SrNiCu2 (space group R3m, rhombohedral), neutral Ni vacancy, 32-atom cell, from the pure elements
functional: r2SCAN meta-GGA
formation enthalpy: 0.56 eV

orthorhombic magnesium germanium nitride, Bi-for-Mg substitution, 1 in 8
functional: RS-DDH
remark: doubtful
calculated widest band gap in the vicinity of the Fermi level: 1.683 eV
measured: MgGeN2 (Pna21): band gap 4.28 eV (film, optical transmittance)

Hf3ZrS5Se3 (space group P3m1), V substituting for Hf (site 2 of 3), 1 in 9
functional: DFT (PBEsol)
remark: doubtful: the moment doesn't fit the electron count, so bands are partly filled on this k-mesh
net spin magnetic moment per cell: 1.226 μ_B
largest atomic spin magnetic moment: 1.525 μ_B

O1-nickel dioxide, Cu-for-Ni substitution, 1 in 9
functional: DFT (PBEsol)
remark: doubtful
net spin magnetic moment per cell: 0.000 μ_B
largest atomic spin magnetic moment: 0.000 μ_B

In4GaAsSb4(100) surface (space group I-4m2, tetragonal), 6.7 Å film
functional: r2SCAN meta-GGA
surface energy γ: 0.51 J m⁻²

OsCd2C6N6 (space group P-31m, trigonal), neutral N vacancy, 30-atom cell
functional: DFT-LDA
net spin magnetic moment per cell: 1.001 μ_B
largest atomic spin magnetic moment: 0.205 μ_B

AgAs2 (space group P21/c, monoclinic)
functional: DFT-LDA
CBM effective mass: 0.17 m_0

Ti3Ir (space group Fm-3m, cubic), neutral Ti vacancy (next to 8 Ti), 32-atom cell, Ir-rich
functional: mBEEF
remark: doubtful: it includes the strain energy of another functional's geometry
formation enthalpy: -0.30 eV

La2PtPd2 (space group Immm), (001) surface, 12.1 Å film
functional: HSE06 hybrid DFT
E_vac − EF: 2.28 eV

V2MoMn (space group Pmma, orthorhombic)
functional: r2SCAN meta-GGA
Debye temperature ΘD from the average sound velocity: 504.6 K

In2Al3As3Sb2 (space group Imm2, orthorhombic), neutral As vacancy (site 1 of 3), 50-atom cell
functional: HSE06 hybrid DFT
calculated widest band gap in the vicinity of the Fermi level: 0.473 eV
calculated HOMO-LUMO energy gap ΔEHL: 0.000 eV

LiAgC2(11-20) surface (space group P-6m2, hexagonal), 9.4 Å film
functional: HLE16
calculated VBM–CBM gap: 2.98 eV

LiAlO2 (space group I41/amd), (110) surface, 5.5 Å film
functional: r2SCAN meta-GGA
surface energy γ: 2.10 J m⁻²

PbAt2 (space group P63mc, hexagonal), 2D sheet, 1 layer
functional: r2SCAN+rVV10
average nearest-neighbor distance: 3.313 Å
thickness d from the bottommost to the topmost atom: 3.948 Å
a-axis length: 4.608 Å

BeZn4Se3Te2 (space group Imm2, orthorhombic)
functional: DD-r2SCANH
calculated widest band gap in the vicinity of the Fermi level: 2.561 eV
calculated HOMO-LUMO energy gap ΔEHL: 2.561 eV

Ga2S2Te, As substituting for Te in a sheet, 1 in 12
functional: PET-OMat-S (machine-learned potential)
substitution energy: 0.38 eV

Sn4PtS5Se5 (space group Cm, monoclinic), 2D sheet, 1 layer
functional: optPBE-vdW
remark: doubtful: it includes the strain energy of another functional's geometry
E_f: -0.33 eV atom⁻¹

In4Ga3As7 (space group P1, triclinic), neutral As vacancy (site 2 of 7), 28-atom cell, from the pure elements
functional: MS-PBEl
remark: doubtful: it includes the strain energy of another functional's geometry
formation enthalpy: 2.69 eV

Co6Hf2ZrSi6 (space group C2/m, monoclinic), neutral antisite Co on the Si sublattice (site 1 of 3), 30-atom cell
functional: DFT (PBEsol)
electronic DOS in a window of about ±0.4 eV centered on the Fermi energy: 0.608 states/eV per atom

BaCaAu2As2(11-20) surface (space group P-3m1, trigonal), 8.9 Å film
functional: HSE06 hybrid DFT
calculated VBM–CBM gap: 0.26 eV

TaNbInC(11-20) surface (space group P-6m2, hexagonal), 4.7 Å film
functional: r2SCAN meta-GGA
average nearest-neighbor distance: 2.315 Å
slab thickness between the outermost nuclei: 3.243 Å
smallest interatomic separation: 2.061 Å

TiV2NbO8 (space group Cmm2), W substituting for Nb, 1 in 4
functional: DFT (PBEsol)
electronic DOS in a window of about ±0.4 eV centered on the Fermi energy: 0.396 states/eV per atom
near-EF spin polarization: 75.69 %
net spin magnetic moment per cell: 12.98 μ_B
largest atomic spin magnetic moment: 1.271 μ_B

Mg2Au3Ag3 (space group Immm), Ni substituting for Au (14-fold site), 1 in 12
functional: BEEF-vdW
electronic DOS in a window of about ±0.4 eV centered on the Fermi energy: 0.300 states/eV per atom

Ca6MgGa (space group I4/mmm), neutral Mg vacancy, 32-atom cell, from the pure elements
functional: HSE06 hybrid DFT
remark: doubtful: it includes the strain energy of another functional's geometry
formation enthalpy: 0.36 eV